DFT results

crystal  space group  system  functional  remark  result  experimental value
magnesium sulfide  F$\bar{4}$3m  -  G₀W₀@r²SCAN  -  calculated G0W0+SOC direct band gap 5.55 eV; calculated difference between the direct and fundamental band gaps (G0W0+SOC) 0.00 eV  -
Al$_2$GaN$_3$  Cm  -  HSE06+D3  -  calculated E$_g$ (direct) 4.91 eV; calculated band-gap energy (incl. SOC) 4.90 eV; crystal density 4.38 g/cm³; ΔE vs. competing phases 7 meV/atom  Al2GaN3 (alloy, P63mc): band gap = 4.87 eV (film, optical transmittance and reflectance)
ordered MoTe$_{1.5}$Se$_{0.5}$  P2$_1$/m  -  the Wannier-Mott model (on r²SCAN's masses and permittivity)  by the Wannier-Mott model  calculated excitonic binding energy entering the optical bandgap 0.02 eV  -
NiIrGa  C2/m  -  DFT-r2SCAN  -  V/N 12.9 A^3/atom  -
Zn$_4$NiCe  P$\bar{6}$m2  -  DFT-r2SCAN  -  ΔE$_f$ -0.34 eV atom⁻¹  -
Sb$_2$OF$_8$  P2/c  (001)-oriented surface  r²SCAN+rVV10  -  surface energy per unit area 0.11 J m-2  -
AlMnCo$_2$  P4/mmm  -  DFT-r2SCAN  -  V/N 11.7 A^3/atom  -
PtSrSi$_2$  Cmcm  (111)-oriented surface  r²SCAN+rVV10  -  surface energy per unit area 1.18 J m-2  -
MgCd2S3  Cmc21  -  r²SCANh  -  calculated E$_g$ (direct) 3.01 eV; calculated band-gap energy (incl. SOC) 2.99 eV; crystal density 3.93 g/cm³; ΔE vs. competing phases 8 meV/atom  -
Nb$_3$TiO$_6$  R$\bar{3}$  -  DFT-r2SCAN  -  ΔE$_f$ -2.80 eV atom⁻¹  -
W$_8$ScBa$_7$O$_{32}$  P1  -  B3LYP  -  crystal density 6.00 g/cm³; ΔE vs. competing phases 67 meV/atom  -
Ga$_4$Mn$_3$  C2/m  -  DFT-r2SCAN  the magnetic order is undecided  largest atomic magnetic moment 3.47 μ_B; volume magnetization μ$_{0M}$ 0.00 T; absolute DOS spin polarization at E$_F$ 0.00 %  -
PdBi$_{24}$Te$_{23}$Se$_{24}$  P1  -  r²SCAN+rVV10  -  crystal density 7.12 g/cm³; ΔE vs. competing phases 72 meV/atom; cohesive energy per atom 2.88 eV atom⁻¹  -
Ti$_6$N$_5$  C2/m  -  DFT-r2SCAN  -  ΔE$_f$ -1.85 eV atom⁻¹  -
monoclinic potassium hexabromostannate  -  -  r²SCAN+rVV10  -  ΔE$_f$ -1.36 eV atom⁻¹  formation enthalpy = -1214 kJ/mol (at 298 K, by solution calorimetry)
Ga32O47Se  C2  -  B3LYP  -  total magnetic moment per atom 0.00 μB per atom  -